First-principles data

When Li2Ni3Ga in R-3m is calculated with PBEsol, the energy of formation is -0.20 eV per atom.
When MgSiN2 in P3m1 is calculated with GW (G0W0 from PBE), the calculated band gap is 3.03 eV. Experimentally, MgSiN2 (wurtzite-type superstructure, orthorhombic, Pna21) has a band gap of 5.6 eV (powder, X-ray absorption and emission spectroscopy).
When ZnSnBr6 in R-3 is calculated with PET-OMat-S (machine-learned potential), the bulk modulus is 21 GPa.
We ran r2SCAN on BiTlS2 in R-3m (biaxial ε_∥ = +1.5%, (0001) plane) and found that its volume is 27.6 Å³ per atom. Experimentally, unstrained BiTlS2 (R-3m) has a volume of 26.59 Å³/atom (295 K, diffraction).
When GeBiSb3Te7 in P3m1 (biaxial ε_∥ = -1.5%, (11-20) plane) is calculated with rev-vdW-DF2, the strain normal to the (11-20) plane is 0.868 %.
When Al3Ni3Zr2Hf in Amm2 (biaxial ε_∥ = +1.5%, (001) plane) is calculated with PBEsol, the density of states within about 0.2 eV of the Fermi level is 0.499 states/eV per atom, the energy relative to the unstrained cell is 5.368 meV/atom and the mean in-plane stress, positive in tension is 3.497 GPa.
When Ti6BSi2 in P-62m (biaxial ε_∥ = +1.6%, (0001) plane) is calculated with PBEsol, the density of states within about 0.2 eV of the Fermi level is 0.634 states/eV per atom, the energy relative to the unstrained cell is 6.674 meV/atom and the mean in-plane stress, positive in tension is 4.726 GPa.
We ran LDA on MoNbN2 in P-3m1 and found that its density of states within about 0.2 eV of the Fermi level is 0.374 states/eV per atom and its mean Fermi velocity is 6.297 10⁵ m/s.
When ZnNi2LaSi in I4mm is calculated with RPBE (remark: doubtful: it includes the strain energy of another functional's geometry), the energy of formation is -0.49 eV per atom.
We ran PBEsol on HfGeSi2O8 in I-4m2 and found that its density is 5.962 g/cm³, its mean distance to the nearest neighbour is 1.699 Å, its lattice constant a is 6.360 Å, its lattice constant c is 5.993 Å and its mean distance from the Ge site to its 8 nearest neighbours is 2.107 Å.
When SnMn6GeC2 in P4/mmm (uniaxial strain ∥ [001]: +1%) is calculated with PBE, the density of states within about 0.2 eV of the Fermi level is 0.771 states/eV per atom, the spin polarisation near the Fermi level is -38.65 %, the largest spin moment on one atom is 1.366 μB, the energy relative to the unstrained cell is 1.289 meV/atom and the uniaxial stress, positive in tension is 3.441 GPa.
We ran r2SCAN on Sc2GeSnO7 in Cm and found that its mean electron mass is 0.52 electron masses.
We ran PBE0@PBE on cubic perovskite AlYO3 (at 2.5 GPa) and found that its calculated band gap is 5.42 eV.
When NaCl in Fm-3m (constrained to the NaBr lattice) is calculated with PBEsol, the mean distance to the nearest neighbour is 2.967 Å and the mean distance from the Cl site to its 6 nearest neighbours is 2.967 Å.
We ran SevenNet-0 (machine-learned potential) on AlGaPSb in Pmm2 and found that its volume is 24.9 Å³ per atom.
We ran vdW-DF-cx on β-brass (ZnCu) (biaxial ε_∥ = -1.2%, (110) plane) and found that its density of states within about 0.2 eV of the Fermi level is 0.236 states/eV per atom, its mean Fermi velocity is 13.15 10⁵ m/s, its energy relative to the unstrained cell is 3.772 meV/atom and its mean in-plane stress, positive in tension is -4.109 GPa.
When InLa2ScO6 in R3 is calculated with r2SCAN (remark: doubtful), the hole mass (harmonic mean over directions) is 1.533 m_e.
We ran PBE on Li5In3O4 in Pm and found that its hole mass (harmonic mean over directions) is 1.506 m_e.
When KI in P6_3/mmc (at 2 GPa) is calculated with PBE, the volume is 40.6 Å³ per atom. Experiment gives KI (Fm-3m) at ambient pressure a volume of 43.78 Å³/atom (diffraction).
When Li8S3O in Pm-3m is calculated with PBE0@PBE, the calculated band gap is 4.74 eV.
We ran SevenNet-l3i5 (machine-learned potential) on In6PtGe2O9 in Fm-3m (+1.5% biaxial strain in the (001) plane, other dimensions held) and found that its energy relative to the unstrained cell is 5.033 meV/atom and its mean in-plane stress, positive in tension is 3.498 GPa.
We ran PBE+D3(BJ) on hexagonal ZnSe and found that its bulk modulus is 63 GPa. In experiments on ZnSe (F-43m), the bulk modulus is 62.4 GPa.
We ran rev-vdW-DF2 on Mo4S5SeTe2 in P3m1 (biaxial ε_∥ = -4.5%, (0001) plane) and found that its volume is 18.5 Å³ per atom.
We ran PBE on La2FeAlO6 in P4/mmm (remark: doubtful) and found that its net moment is 0.25 μB per atom.